First-principles data

ZnSnO2 in P21/m, monoclinic | LDA (remark: doubtful: it includes the strain energy of another functional's geometry) | formation energy: -1.46 eV atom⁻¹
FeMgPbH6 in F-43m, cubic, at 16 GPa | PBEsol | mean atomic volume: 7.6 Å³/atom
GeSi2N4 in Cc, monoclinic, +0.5% biaxial strain in the (010) plane | GFN1-xTB (tight binding) | E_strain: 0.549 meV per atom | average in-plane stress (tensile positive): 1.660 GPa
TaRuBa2O6 in Fm-3m, cubic | MACE-MPA-0 (machine-learned potential) | arithmetic mean of the Voigt and Reuss shear moduli: 69.13 GPa | aggregate Young's modulus Y (VRH): 181.6 GPa | Voigt-Reuss-Hill Poisson ratio ν_VRH: 0.314 | polycrystalline longitudinal sound velocity: 5.700 km/s | transverse acoustic velocity v_T in polycrystalline form: 2.970 km/s | elastic Debye temperature θ_D: 412.2 K
Zr3Ti5Si8 in Pmm2, at 6 GPa | r2SCAN | mean atomic volume: 15.3 Å³/atom
ZnMgO2 in P3m1, trigonal, -0.8% biaxial strain in the (0001) plane | PBE | mean atomic volume: 12.2 Å³/atom
GaSc3O6 in R3, rhombohedral, at 20 GPa | PBEsol | mean atomic volume: 10.6 Å³/atom
cubic Na3SbSe4 in I-43m | PBE+D3(BJ) | calculated energy gap: 0.66 eV
Ti2CSi in Pmmn, at 3 GPa | MACE-MPA-0 (machine-learned potential) | mean atomic volume: 12.8 Å³/atom
MoWSe2Te2 in Cm, monoclinic, -1.2% uniaxial strain along [010] | rev-vdW-DF2 | maximum first-shell bond length around molybdenum: 2.731 Å | average transverse strain: 0.239 %
hafnium germanate (HfGeO4) in Pnc2, orthorhombic | PBE0@PBE | calculated minimum vertical band gap: 5.489 eV
SnSi4CGe4 in Cm, monoclinic | GFN1-xTB (tight binding) | calculated energy gap: 0.00 eV
SnAuNi2 in Cmcm, orthorhombic | PBEsol | unit-cell parameter a: 6.066 Å | lattice constant b: 8.781 Å | cell length c: 4.280 Å | mass density: 12.62 g/cm³ | mean nearest-neighbour distance: 2.588 Å | shortest Ni–neighbor distance in the first coordination shell: 2.581 Å
YbNaS2 in R-3m, rhombohedral, on the lattice of NaYbSe2 | mBJ+SOC (remark: 4f levels left out) | calculated energy gap: 3.89 eV [lab value: unstrained YbNaS2 (R-3m): band gap 2.7 eV (optical absorption)]
MoWO4 in Cmmm | PET-OMAD-S (machine-learned potential) | mean atomic volume: 10.9 Å³/atom
GaIn2Sb3 in I-4m2, tetragonal | PET-OMat-S (machine-learned potential) | frequency of the lowest Γ-point optical mode (negative values denote imaginary frequencies): 36.05 cm-1